Calculated properties

Within HSE06@PBE, β-GaSe (space group P63/mmc) (under biaxial strain of +2% in the (0001) plane) is found to have a calculated lowest direct bandgap of 1.089 eV. In the lab, unstrained GaSe (P63/mmc) shows a smallest direct gap of 1.97 eV (powder, diffuse reflectance). ordered CdSe0.2Te0.8 (space group R3m) ((0001) in-plane biaxial strain of +1.6%, no out-of-plane cell relaxation) was studied in DFT-PBEsol, where its calculated lowest direct bandgap equals 0.331 eV. In the lab, unstrained CdSe0.2Te0.8 (alloy, F-43m) shows a band gap of 1.43 eV (photoluminescence). Within MS2, NiAs-type MnSb (space group P63/mmc) (spins ferromagnetic) is found to have a mean density of states in a window of roughly ±0.4 eV centred on EF of 0.484 states/eV per atom, a near-EF spin polarization of 1.75 % and a maximum local spin moment of 3.428 μ_B. In experiments on MnSb (NiAs type, P63/mmc), the ordered moment is 3.3 μB (powder, for Mn, 293 K, magnetic form factor extrapolated to zero scattering vector, neutron diffraction). Within DFT-PBEsol, ordered Sn0.125Si0.375Ge0.5 (space group Amm2) is found to have an atomic volume of 24 A^3/atom. Within PBE0@PBE, rock-salt CsH is found to have a calculated Eg of 3.8 eV. In the lab, it shows a band gap of 4.4 eV (at zero pressure). Within DFT-PBEsol, CdCu2O3 (space group P3m1) (under biaxial strain of +0.8% in the (0001) plane) is found to have a cell parameter a of 3.295 angstrom, a cell length c of 16.16 angstrom, a crystal density of 6.284 g/cm^3, a mean distance to the closest neighbouring atom of 1.988 angstrom, a shortest O–neighbor distance in the first coordination shell of 1.911 angstrom and a longest O–neighbour distance in the first coordination sphere of 2.193 angstrom. Ga2ScIn3N6 (space group C2) was studied in DFT-HSE06, where its calculated lowest direct bandgap equals 2.344 eV. antiperovskite Ca3SnO (space group Pm-3m) (under biaxial strain of +1.5% in the (001) plane) was studied in DFT-PBE (remark: without LO-TO splitting), where its ω_max(Γ) equals 292 cm^-1. 4H-ZnS (under biaxial strain of +1.6% in the (0001) plane) was studied in DFT-PBEsol, where its atomic volume equals 20 A^3/atom. In experiments on unstrained ZnS (4-layer polytype, P63mc), the volume is 19.81 Å³/atom (diffraction). A sheet of WMo2S6 was studied in DFT-PBEsol, where its valence band maximum below the vacuum level equals 5.9 eV. high-temperature clinoenstatite (MgSiO3) (under biaxial strain of +1.5% in the (001) plane) was studied in DFT-PBE, where its hole effective mass mh* harmonically averaged over directions equals 3.605 m₀, its E_strain equals 2.641 meV/atom and its mean in-plane stress (negative in compression) equals 2.487 GPa. Within PBE+D3(BJ), Mo4Se7Te (space group Pm) is found to have a B0 of 55 GPa. ordered In0.5Ga0.5Te (space group I4cm) was studied in SCAN (remark: doubtful: it includes the strain energy of another functional's geometry), where its ΔE (vs. P3m1 phase) equals 73.34 meV/atom. Within DFT-r2SCAN, Nb3Ge (space group Pm-3m) is found to have a cell parameter a of 4.087 angstrom, a crystal density of 8.548 g/cm^3 and a mean distance to the closest neighbouring atom of 2.890 angstrom. Measurements on Nb3Ge (β-W type, Pm-3n) find a density of 8.47 g/cm³ (X-ray density). MoSnS3Se (space group Pm) was studied in r2SCAN+rVV10, where its average distance from the Sn site to its 6 nearest neighbors equals 2.708 angstrom. ZrPtGe (space group F-43m) was studied in DFT-PBE, where its effective mass of electrons equals 1.11 m₀.